DFT results

AlB2-type yttrium disilicide was studied in BLYP, where its mean atomic volume equals 20.4 Å³ per atom. When YSi2 (P6/mmm) is measured, the volume is 17.71 Å³/atom (diffraction). Within DFT-PBEsol, BaBF5 (space group Pmn21) (+1.5% biaxial strain parallel to (001)) is found to have an energy relative to the unstrained structure of 1.137 meV atom⁻¹ and a half-trace of the in-plane stress tensor (compression negative) of 1.227 GPa. Ge3Si2C (space group Cm) (at 6 GPa) was studied in DFT-PBEsol, where its electronic DOS in a window of about ±0.2 eV centered on the Fermi energy equals 0.107 states/eV per atom. Within r2SCAN+D4, C16H15 (space group P-1) (remark: doubtful: the cell isn't fully relaxed) is found to have a hole effective mass (harmonic mean over directions) of 2.051 m₀.